rhombohedral Co15Fe2La2 in R-3m by r2SCAN meta-GGA => formation enthalpy 0.0 eV/atom
La3Mo14O30 in P-1 by r2SCAN meta-GGA => formation enthalpy -2.4 eV/atom
rock-salt YAs in Fm-3m, no spin by r2SCAN+rVV10 => formation enthalpy -1.8 eV/atom; vs experiment: YAs (Fm-3m): formation enthalpy -324 kJ/mol (298 K, thermochemical tables)
trigonal Ca2BaO3 in P-3m1 by r2SCAN meta-GGA => formation enthalpy -3.0 eV/atom
rhombohedral FeMn3S6 in R-3 by r2SCAN+rVV10 => formation enthalpy -0.8 eV/atom
Ca16N8SeF7 in P-1 by HSE06 hybrid DFT => formation enthalpy -1.9 eV/atom
Ag8Hg8FeSb7Se16 in P1 by r2SCAN+rVV10 => formation enthalpy -0.1 eV/atom
tetragonal Cu4Ni15Ta in P4/mmm by r2SCAN meta-GGA => formation enthalpy 0.0 eV/atom
rhombohedral WZnMg2O6 in R3 by HSE06 hybrid DFT => formation enthalpy -2.3 eV/atom
tetragonal AuPdDySi2 in I-4m2 by r2SCAN meta-GGA => formation enthalpy -0.8 eV/atom
LaAsOS2 in P4/nmm by rev-vdW-DF2 => formation enthalpy -1.7 eV/atom
Cu5S4 in P-3m1 by r2SCAN+rVV10 => formation enthalpy -0.2 eV/atom
TlLuTe2 in R-3m by r2SCAN meta-GGA => formation enthalpy -1.2 eV/atom
tetragonal Pt4Ni5 in I4/mmm by r2SCAN meta-GGA => formation enthalpy -0.1 eV/atom
BaIn4Se7 in Pmn21 by r2SCAN+rVV10 => formation enthalpy -1.0 eV/atom
orthorhombic MgSbF5 in Pnma by HSE06 hybrid DFT => formation enthalpy -2.9 eV/atom
triclinic OsGa15Se40 in P1 by r2SCAN+rVV10 => formation enthalpy -0.4 eV/atom
monoclinic ZnCuNi3La in P2/m by r2SCAN meta-GGA => formation enthalpy -0.3 eV/atom
orthorhombic ordered CuTe0.25Se0.75 in Pmn21 by r2SCAN+rVV10 => formation enthalpy -0.1 eV/atom
tetragonal InNaS2 in I-42d by r2SCAN meta-GGA => formation enthalpy -1.1 eV/atom
α-PbO2-type zinc difluoride by r2SCAN+rVV10 => formation enthalpy -2.6 eV/atom; vs experiment: ZnF2 (P42/mnm): formation enthalpy -764.4 kJ/mol, or -2.641 eV/atom (298 K, fluorine bomb calorimetry)
Hf2ZrGaN in Cmcm by r2SCAN meta-GGA => formation enthalpy -1.1 eV/atom
CaGd2Te4 in C2/m by r2SCAN+rVV10 => formation enthalpy -1.7 eV/atom
zircon-type gadolinium vanadate by r2SCAN+U => formation enthalpy -3.2 eV/atom
tetragonal RhLa3Se2 in I4/mmm by r2SCAN meta-GGA => formation enthalpy -1.7 eV/atom
Hf6Ni8Be15 in Fm-3m by r2SCAN meta-GGA => formation enthalpy -0.4 eV/atom
L21 AlPd2Sc by r2SCAN meta-GGA => formation enthalpy -1.0 eV/atom
rhombohedral Al3CuHf2 in R-3m by r2SCAN meta-GGA => formation enthalpy -0.5 eV/atom
CaY2Te3 in P-3m1 by r2SCAN+rVV10 => formation enthalpy -1.7 eV/atom
monoclinic In2Zn3Te6 in C2 by r2SCAN+rVV10 => formation enthalpy -0.5 eV/atom
Sr2PdSn6 in Cmce by DFT (PBEsol) => formation enthalpy -0.5 eV/atom
Ba3LaV3O12 in Cm by r2SCAN+rVV10 => formation enthalpy -3.2 eV/atom